Simulation summary

| formula | space group | case | method | volume [Å³/atom] | expt. |
|---|---|---|---|---|---|
| cubic InN | - | biaxial ε∥ = -4.5%, (001) plane | PBE | 15.5 | unstrained InN (P63mc): volume = 15.39 Å³/atom (diffraction) |
| tetragonal H2O | P4_2nm | uniaxial strain ε = +3.6% along [001] | LDA | 5.3 | unstrained H2O (R-3): volume = 8.32 Å³/atom (diffraction) |
| monoclinic HfNb3S8 (hafnium niobium sulfide) | P2/m | - | PBE+D3(BJ) | 19.0 | - |
| monoclinic LuTaO4 (lutetium tantalum oxide) | P2/c | - | MACE-MPA-0 (machine-learned potential) | 12.6 | volume = 11.92 Å³/atom (diffraction) |
| gamma′-NbCo3 | - | biaxial ε∥ = -2%, (001) plane | PBE | 11.7 | - |
| rhombohedral Zn7SeTe6 | R-3m | - | PET-OMAD-S (machine-learned potential) | 22.0 | - |
| orthorhombic CuGaSTe | Pmm2 | - | PBEsol | 22.5 | - |
| tetragonal ordered Zr0.2Ti0.8N | I4/m | uniaxial strain ε = +1.2% along [100] | PBE | 10.2 | - |
| orthorhombic Cr2OSBr2 | Pmm2 | - | LDA | 19.1 | - |
| orthorhombic ZrNb3O8 (zirconium niobium oxide) | C222 | - | MACE-MPA-0 (machine-learned potential) | 13.3 | - |
| 2H-WSe2 | P6_3/mmc | at p = 1.5 GPa | LDA | 19.1 | WSe2 (P63/mmc) at ambient pressure: volume = 20.15 Å³/atom (diffraction) |
| L12 Pt3Sn | Pm-3m | - | PBEsol | 16.1 | volume = 16.00 Å³/atom (diffraction) |
| tetragonal Pb2AlNbO6 (lead aluminum niobium oxide) | P4/mmm | biaxial ε∥ = +2%, (001) plane | PBEsol | 12.5 | - |
| tetragonal Li-Pb-Sn compound Li2PbSn | P4/mmm | uniaxial strain ε = +3% along [110] | PBE | 21.9 | - |
| trigonal InGa5As3P3 | P3m1 | - | LDA | 21.6 | - |
| monoclinic Pd-Co compound PdCo2 | C2/c | - | EAM (force field) | 12.6 | - |
| orthorhombic Y2Re4SiGeC2 | Amm2 | - | PBEsol | 15.5 | - |
| tetragonal Cu2PbGeSe4 | I-4 | biaxial ε∥ = -4.5%, (001) plane | PET-OMAD-S (machine-learned potential) | 23.9 | - |
| fluorite-type SiO2 | - | - | WC | 8.0 | SiO2 (P3221): volume = 12.54 Å³/atom (diffraction) |
| Hf8C5 | R-3m | - | PET-MAD-S 1.6 (machine-learned potential) | 15.2 | - |
| rhombohedral Sc2LaAlO6 (scandium lanthanum aluminum oxide) | R3 | - | PBEsol | 11.4 | - |
| tetragonal TlInTe2 | - | - | r2SCAN | 34.1 | volume = 32.38 Å³/atom (diffraction) |
| rhombohedral ordered Sc0.6Al0.4N | R-3m | - | PBE | 10.3 | - |
| rock salt BaS | Fm-3m | - | PBEsol | 32.0 | volume = 32.58 Å³/atom (diffraction) |